Crystal & Symmetry & Case & experiment & Functional & Remark & Result \\
\hline
cubic Rb$_{2}$S & - & at 4 GPa & - & HSE03 & - & calculated smallest direct gap 3.891 eV \\
SnPb$_{2}$S$_{2}$Se & I4/mmm & biaxially strained by -0.75% in the (001) plane & - & GGA-PBEsol & - & volume 25.5 Å³/atom \\
Nb$_{2}$CAs MAX phase & - & - & - & GGA-PBE & - & volume 14.4 Å³/atom \\
B2 NiAl & Pm-3m & - & volume = 11.96 Å³/atom (diffraction) & MS2 & - & volume 11.7 Å³/atom \\
Hf$_{2}$CO & R3m & - & - & r2SCAN+D3(BJ)-ATM & - & density of states within about 0.2 eV of the Fermi level 0.306 states/eV per atom \\
scandium gallium nitride (ScGaN$_{2}$) & P3m1 & - & - & rev-vdW-DF2 & - & volume 13.1 Å³/atom \\
NiAs-type PdTe & - & biaxially strained by +1.5% in the (0001) plane & unstrained PdTe (P63/mmc): volume = 21.17 Å³/atom (diffraction) & r²SCAN & - & volume 22.1 Å³/atom \\
rock-salt SrTe & Fm$\bar{3}$m & biaxially strained by +2.4% in the (110) plane & - & SevenNet-0 (machine-learned potential) & - & energy relative to the unstrained cell 6.133 meV/atom; mean in-plane stress, positive in tension 1.040 GPa \\
intermetallic TiPd$_{2}$ & I4/mmm & - & a = 3.24, c = 8.48 Å (MoSi2 type) & GGA-PBEsol & - & density 9.678 g/cm³; mean distance to the nearest neighbour 2.653 Å; lattice constant a 3.227 Å; lattice constant c 8.592 Å; mean distance from the Pd site to its 8 nearest neighbours 2.708 Å \\
AlB2-type MgB2 & P6/mmm & - & - & GGA-PBEsol & doubtful & elastic constant C12 66.39 GPa \\
LuYP$_{2}$O$_{8}$ & I$\bar{4}$m2 & - & - & GGA-PBEsol & - & density 5.389 g/cm³; mean distance to the nearest neighbour 1.669 Å; lattice constant a 6.840 Å; lattice constant c 5.979 Å; mean distance from Lu to its 8 nearest neighbours 2.307 Å; mean distance from Y to its 8 nearest neighbours 2.320 Å \\
barium zinc nitride (Ba$_{2}$ZnN$_{2}$) & I4/mmm & - & - & r²SCAN & doubtful & electron effective mass 0.77 m_e \\
gallium aluminum nitride (GaAl$_{2}$N$_{3}$) & P$\bar{3}$m1 & - & - & GGA-PBEsol & - & lowest optical phonon at the zone centre (negative if imaginary) 168.2 cm⁻¹ \\
β-Si$_{3}$N$_{4}$ & - & starting from the P63/m structure & volume = 10.39 Å³/atom (200 K, diffraction) & non-SCC DFTB (tight binding) & - & volume 10.5 Å³/atom \\
AgNO3 & R-3c & - & - & PBE0@PBE & - & calculated band gap 4.19 eV \\
B1 TaC & - & - & - & GGA-PBE & doubtful & density of states within about 0.4 eV of the Fermi level 0.310 states/eV per atom \\